{"compound": "Li2CdSiO4", "space_group": "C2/m, no. 12", "system": "+1.2% biaxial strain in the (001) plane", "method": "GLLB-SC", "calculated smallest direct gap [eV]": 4.859}
{"compound": "L12 Fe3Ga", "system": "-1.5% biaxial strain in the (001) plane", "method": "DFT-PBE", "calculated energy gap [eV]": 0.0}
{"compound": "tetragonal PbTiO3", "space_group": "P4mm", "system": "-0.8% biaxial strain in the (110) plane", "observed": "unstrained PbTiO3 (P4mm): density = 7.9 g/cm³ (single crystal); unstrained PbTiO3 (tetragonal perovskite type, P4mm): a = 3.896, c = 4.136 Å", "method": "DFT-PBEsol", "a [Å]": 3.855, "mass per unit volume [g/cm³]": 8.019, "mean NN distance [Å]": 1.991, "shortest O nearest-neighbour distance [Å]": 1.769, "longest O bond length in the first coordination shell [Å]": 1.961, "lattice strain Δd/d0 of the (110) planes [%]": 0.446}
{"compound": "GaSe (gallium selenide)", "system": "isolated sheet, +0.5% uniaxial strain along a shortest lattice vector", "method": "DFT-PBEsol", "CBM effective mass [m₀]": 0.15}
{"compound": "spinel ZnGa2O4", "space_group": "Fd-3m", "method": "HSE06@PBE", "calculated smallest direct gap [eV]": 4.103}
{"compound": "TiTaNbC3", "space_group": "P3m1", "method": "DFT-PBEsol", "average volume per atom [Å^3/atom]": 11}
{"compound": "2H-MoTe2", "space_group": "P63/mmc", "system": "+1.5% biaxial strain in the (0001) plane, other dimensions held", "method": "optB88-vdW", "harmonic mean of the directional hole effective masses [m₀]": 1.228, "strain energy [meV/atom]": 6.016, "average in-plane normal stress (+ tensile, − compressive) [GPa]": 2.188}
{"compound": "Cs2TlBiBr6", "space_group": "Fm-3m", "system": "-2.25% biaxial strain in the (001) plane", "method": "GLLB-SC", "calculated energy gap [eV]": 2.6}
{"compound": "HfPtS2Se2", "space_group": "P2/m, no. 10", "method": "MACE-MPA-0+D3(BJ) (machine-learned potential)", "average volume per atom [Å^3/atom]": 22}
{"compound": "Ti-Cu compound TiCu", "space_group": "Amm2, no. 38", "system": "-3% uniaxial strain along [100]", "method": "DFT-PBEsol", "electronic DOS in a window of about ±0.2 eV centered on the Fermi energy [states/eV per atom]": 1.029}
{"compound": "Sn3ZrS4Se4", "space_group": "P-3m1", "method": "GLLB-SC", "harmonic mean of the directional hole effective masses [m₀]": 0.599}
{"compound": "CdScGaC2 (cadmium scandium gallium carbide)", "space_group": "P-4m2, no. 115", "method": "DFT-PBEsol", "remark": "doubtful", "electronic DOS in a window of about ±0.2 eV centered on the Fermi energy [states/eV per atom]": 0.057}
{"compound": "Ba3Al2Si2", "space_group": "Immm", "system": "-1% biaxial strain in the (001) plane", "observed": "unstrained Ba3Al2Si2 (Immm): volume = 29.86 Å³/atom (diffraction)", "method": "PET-OMAD-S (machine-learned potential)", "average volume per atom [Å^3/atom]": 30}
{"compound": "Cd2HgS3 (cadmium mercury sulfide)", "space_group": "I-4m2, no. 119", "system": "-1% biaxial strain in the (001) plane", "method": "PET-OMat-S+D3(BJ) (machine-learned potential)", "strain energy [meV/atom]": 0.704, "average in-plane normal stress (+ tensile, − compressive) [GPa]": -0.443}
{"compound": "SnSi5C6", "space_group": "P3m1", "method": "MACE-MPA-0 (machine-learned potential)", "ΔHf [eV per atom]": 0.0}
{"compound": "Fe-Ru-Pd-Ni compound Fe2RuPd2Ni3", "space_group": "Pmm2, no. 25", "system": "+1.5% biaxial strain in the (010) plane", "method": "LAK", "magnetization M [μ_B/atom]": 1.4}